triclinic C₅H₆N₂O₅ (No. 2), at 1 GPa; rVV10; lattice constant a: 5.780 Å; lattice constant b: 6.481 Å; lattice constant c: 9.203 Å; density: 1.864 g/cm³; mean distance to the nearest neighbour: 1.124 Å; shortest distance from N to its first shell of neighbours: 1.043 Å [experimental value: C5H6N2O5 (P-1): a = 5.899, b = 6.929, c = 9.592 Å (single crystal, 298 K, single-crystal X-ray diffraction, on the paper's own axes)]
monoclinic PtBaP₆ (No. 12); r²SCAN (remark: doubtful); lattice constant a: 8.434 Å; lattice constant c: 6.285 Å